DFT results

Calculations on the (1 1 0) facet of zincblende InN (slab thickness = 14.1 Å) with GGA-PBEsol yield a mean distance to the closest neighbouring atom of 2.125 Å, a slab thickness between the outermost nuclei of 12.42 Å and a shortest interatomic distance d_min of 2.054 Å.

Calculations on a slab model of the (001) surface of Sr₂CuO₄ (thickness t ≈ 12 Å (ordered-cell indices), Ca substitution at the outermost Sr sites) with GGA-PBEsol yield a spin polarisation near the Fermi level of -13.37 % and a largest local spin magnetic moment μ_spin of 0.035 Bohr magnetons.

With GGA-PBEsol, we obtain for Ge substituting for Si (Ge_Si) (next to 2 Co and 2 Ni) in orthorhombic Co₃NiSi₈ in Cmmm, no. 65 (Ge doping level: 3.12%) a lattice parameter a of 7.537 Å, a unit-cell edge length b of 10.65 Å, a c of 3.773 Å, a doped-site bond distance d_avg, averaged over the 4 nearest neighbours of 2.345 Å and a relative change in volume per atom of 0.480 %.

Calculations on the (010) surface of MgCd2ZnS4 in Cm (10.0 Å film) with PBEsol+D3 (remark: doubtful: it includes the strain energy of another functional's geometry) yield a specific surface energy of 0.66 J m-2.

Calculations on a sheet of SnCuO2 in P4mm (1 layer) with DFT-LDA yield a theoretical energy band gap of 0.00 eV.

Calculations on TaMoAs2I2 in Cm with PBE+D3(BJ) yield an average volume per atom of 22.4 Å^3/atom.

With r²SCAN, we obtain for Se substituting for P (Se_P) in trigonal Ga₃NPAs in P3m1, no. 156 (1 in every 4 substituted) (remark: doubtful: it includes the strain energy of another functional's geometry) an energy of substitution of -0.01 eV.

Calculations on O substituting for C (O_C) (site 1 of 3) in monoclinic Nb₂CN in Pm, no. 6 (1 in every 6 substituted) with GGA-PBEsol yield an electronic DOS in a window of about ±0.4 eV centered on the Fermi energy of 0.393 states/eV per atom.

With GGA-PBEsol, we obtain for orthorhombic Li₄AgCl₃Br₂ in Immm, no. 71 a static dielectric constant ε0 of 20.8.

Calculations on a freestanding sheet of Mo₄Se₄Te₃S with SevenNet-l3i5 (machine-learned potential) yield an E_form of -0.53 eV/atom.

Calculations on wurtzite GaAs in P6₃mc, no. 186 with HSE06@PBE yield a theoretical direct gap Eg,dir of 1.213 eV. Experimentally, GaAs (cubic, F-43m) has a band gap of 1.42 eV (direct).

With GGA-PBEsol, we obtain for orthorhombic W₂GeSi₃ in Cmmm, no. 65 an electronic DOS in a window of about ±0.4 eV centered on the Fermi energy of 0.163 states/eV per atom.

Calculations on Cu substituting for Ni (site 1 of 2) in Ni3RuPt2 in C2/m (5.56% Cu) with GGA-PBEsol yield an electronic DOS in a window of about ±0.4 eV centered on the Fermi energy of 1.499 states/eV per atom, a spin polarisation near the Fermi level of -14.27 %, a M_tot per cell of 8.773 Bohr magnetons and a largest local spin magnetic moment μ_spin of 0.495 Bohr magnetons.

With vdW-DF-cx, we obtain for a freestanding sheet of rhombohedral CuAl₂S₄ in R3m, no. 160 (2L) an electronic DOS in a window of about ±0.2 eV centered on the Fermi energy of 0.332 states/eV per atom.

With GGA-PBEsol, we obtain for a neutral vacant Si site (Va_Si) in stishovite (SiO₂) (24-atom supercell, Si-rich conditions) a defect formation energy of 14.28 eV.

Calculations on Sr2ZrMnO6 in P4/mmm with GGA-PBE (remark: not the ground state) yield a largest local spin magnetic moment μ_spin of 2.385 Bohr magnetons.

With GGA-PBEsol, we obtain for ε-TaN in P6̄2m, no. 189 an electronic DOS in a window of about ±0.4 eV centered on the Fermi energy of 0.114 states/eV per atom.

Calculations on the (0 0 1) facet of monoclinic ScBN₂ in C2/m, no. 12 (slab thickness = 9.9 Å) with GGA-PBE yield a mean distance to the closest neighbouring atom of 1.657 Å, a slab thickness between the outermost nuclei of 7.779 Å and a shortest interatomic distance d_min of 1.427 Å.

With r²SCAN, we obtain for the (1 0 0) facet of orthorhombic PdSeS in Pca2₁, no. 29 (slab thickness = 8.8 Å) an electron affinity χ of 4.65 eV.

With GGA-PBEsol, we obtain for the (11-20) surface of PtCdAl4 in R-3m (6.4 Å film) an electronic DOS in a window of about ±0.2 eV centered on the Fermi energy of 0.479 states/eV per atom.

With Stillinger-Weber (force field), we obtain for rhombohedral Cd₂SSe in R3m, no. 160 an average volume per atom of 26.2 Å^3/atom.

With revPBE, we obtain for the (112̄0) facet of rhombohedral ZnSnCTe in R3m, no. 160 (slab thickness = 5.7 Å) an E_vac − EF of 4.38 eV.

Calculations on trigonal LiNbO₃ with MACE-MPA-0 (machine-learned potential) yield an average volume per atom of 11.2 Å^3/atom. Measurements on LiNbO3 (R3c) find a volume of 10.63 Å³/atom (293 K, diffraction).

Calculations on the (0 0 1) facet of CrB-type BaPb (slab thickness = 7.2 Å) with GGA-PBEsol yield an E_vac − EF of 2.77 eV.